{"formula": "CrWN2", "sg": "Cm", "xc": "HSE06", "largest atomic spin magnetic moment [μB]": 3.185}
{"formula": "Co5Pd", "sg": "P-3m1", "xc": "HISS", "largest atomic spin magnetic moment [μB]": 2.255}
{"formula": "BeMnTe2", "sg": "I-42d", "xc": "PBEsol+SOC", "remark": "not the ground state", "largest atomic spin magnetic moment [μB]": 4.276, "maximum absolute local orbital moment [μB]": 0.028}
{"formula": "Ta2Ag9Ni", "sg": "P4/mmm", "case": "on the lattice of Ta2Pt9Ni", "xc": "LDA", "remark": "doubtful: a missing or small moment may come from starting with too little spin, or none", "largest atomic spin magnetic moment [μB]": 0.000}
{"formula": "Ce2CN2O2", "sg": "P-3m1", "xc": "HSE06", "largest atomic spin magnetic moment [μB]": 0.932}
{"formula": "KFeF6", "sg": "R-3", "xc": "r²SCAN", "largest atomic spin magnetic moment [μB]": 2.505, "median optical excitation energy [eV]": 4.712}
{"formula": "La2MnZnAs2S2", "sg": "P-4m2", "case": "-0.5% biaxial strain in the (100) plane", "xc": "PBEsol", "largest atomic spin magnetic moment [μB]": 3.634, "strain-induced change in total energy [meV atom⁻¹]": 0.332, "average in-plane normal stress (+ tensile, − compressive) [GPa]": -0.361}
{"formula": "Sr2NiTaO6", "sg": "Fm-3m", "case": "spins alternating (001) planes", "xc": "HSE06", "largest atomic spin magnetic moment [μB]": 1.229}
{"formula": "Mo2VS4Se2", "sg": "P3m1", "xc": "rMGGAC", "largest atomic spin magnetic moment [μB]": 1.130}
{"formula": "VSe", "sg": "Cmcm", "xc": "SCAN", "largest atomic spin magnetic moment [μB]": 2.487}
{"formula": "Ba2LuRuO6", "sg": "Fm-3m", "case": "started as P-1", "experiment": "ordered moment 2.43 μB (powder, for Ru, 5 K, elastic neutron scattering)", "xc": "PBEsol", "remark": "not the ground state; doubtful: differences from other cells or methods may come from unequal k-meshes, smearings or other settings", "largest atomic spin magnetic moment [μB]": 1.830}
{"formula": "K2FeSe2O6", "sg": "R-3m", "xc": "B3LYP", "largest atomic spin magnetic moment [μB]": 3.678}
{"formula": "MnAs2O6", "sg": "P-31m", "case": "spins up-up-down", "xc": "PBEsol", "largest atomic spin magnetic moment [μB]": 4.482, "ΔE vs. the calculation with initially parallel spins [meV per Mn atom]": -13.22}
{"formula": "VMo3Se6Te2", "sg": "P3m1", "xc": "HSE06+D3(BJ)", "largest atomic spin magnetic moment [μB]": 1.263}
{"formula": "KNp2S6", "sg": "Immm", "xc": "HISS", "largest atomic spin magnetic moment [μB]": 3.276}
{"formula": "CrPd6Zn", "sg": "P4/mmm", "case": "spins up-up-down", "xc": "PBEsol", "largest atomic spin magnetic moment [μB]": 2.523, "DOS within ~0.4 eV of EF [states/eV per atom]": 0.994, "electron spin polarization in an energy window around EF [%]": 10.56}